- Cs2Tl2Br3Cl3 [Fmm2], -1.6% uniaxial strain along [010]: DFT-r2SCAN calculated lowest direct band-gap energy E_dir 1.458 eV
- BiSeBr [Pnma], with the lattice vectors of BiSBr: PBEsol+D3 calculated band gap 1.3 eV [expt.: unstrained BiSeBr (Pnma): optical gap = 1.5 eV (light polarised E parallel to c)]
- BiSb5Se2Te7, sheet: LAK hole effective mass (harmonic mean over directions) 0.416 m0
- Al3As2Sb [I-4m2], with the lattice vectors of Ga3As2Sb: PBE+D4 polycrystalline shear modulus in the Voigt-Reuss-Hill approximation 36.60 GPa, VRH-averaged elastic modulus E 92.49 GPa, elastic stiffness constant C11 122.0 GPa, elastic stiffness constant C12 25.85 GPa, elastic stiffness constant C13 48.56 GPa
- HfAgGe [I4/mmm]: PET-OMat-S (machine-learned potential) mean atomic volume 18 A^3/atom
- ordered GaSe0.5S0.5 [P-6m2]: r2SCAN+D3(BJ) (remark: doubtful: it includes the strain energy of another functional's geometry) formation energy from the elements -0.7 eV/atom
- SnGe4Si7 [Cm], ε_[010] = +1.5%, uniaxial: DFT-r2SCAN maximum distance from Si to its first-shell neighbors 2.541 Å, average transverse strain -0.293 %
- rhombohedral AlF3: PBE0 calculated lowest direct band-gap energy E_dir 10.71 eV [expt.: band gap = 11.0 eV (approximate value)]
- NbV3Si3Ge [Pm], with the lattice vectors of NbTi3Si3Ge: DFT-r2SCAN N(E) within ~0.2 eV of EF 0.690 states/eV per atom
- Pb2ZrHfO6 [R3m]: MACE-MPA-0 (machine-learned potential) bulk modulus B0 126 GPa
- Pb2TiTaO6 [I4/m]: DFT-PBEsol calculated band gap 0.0 eV
- Sc8InGaN10 [P-1]: DFT-PBE mean atomic volume 12 A^3/atom
- Rb3Ag3Bi2 [P-6m2]: DFT (LDA) formation energy from the elements 0.2 eV/atom
- FeCl2, isolated sheet, with the lattice vectors of FeBr2: DFT-PBEsol vacuum work function 5.5 eV
- In3GaP4 [P-43m], -1.2% biaxial strain in the (111) plane: HSE06@PBE calculated lowest direct band-gap energy E_dir 1.403 eV [expt.: In0.75Ga0.25P (P63mc): band gap = 1.6 eV (nanostructure, 10 K, photoluminescence assigned to band-to-band emission)]
- WMoS3Se [P3m1], (0001)-plane biaxial strain: -1.5%: PBE+D3(BJ) calculated band gap 0.8 eV
- Ni2Ge [Pnma], +4.5% shear strain between [010] and [001]: PET-OMat-S (machine-learned potential) elastic strain energy 3.375 meV/atom, σ_shear 2.000 GPa
- CeAsO [P4/nmm]: MACE-MPA-0 (machine-learned potential) mean atomic volume 18 A^3/atom
- CuF [Fm-3m]: optB88-vdW N(E) within ~0.2 eV of EF 1.214 states/eV per atom, mean Fermi velocity ⟨vF⟩ 1.473 10⁵ m/s
- CaCd2P2 [P-3m1]: DFT-PBEsol electron band mass 0.11 m0
- MoCrO5S [Pm], (001)-plane biaxial strain: -1%: PBE+D3(BJ) mean atomic volume 17 A^3/atom
- V3Ga [Cmmm]: PET-OMat-S (machine-learned potential) mean atomic volume 14 A^3/atom
- InAuO [P4/mmm]: MACE-MPA-0 (machine-learned potential) mean atomic volume 18 A^3/atom
- ordered Ta2.5Nb0.5Sb [P-4m2]: PET-OMAD-S (machine-learned potential) mean atomic volume 18 A^3/atom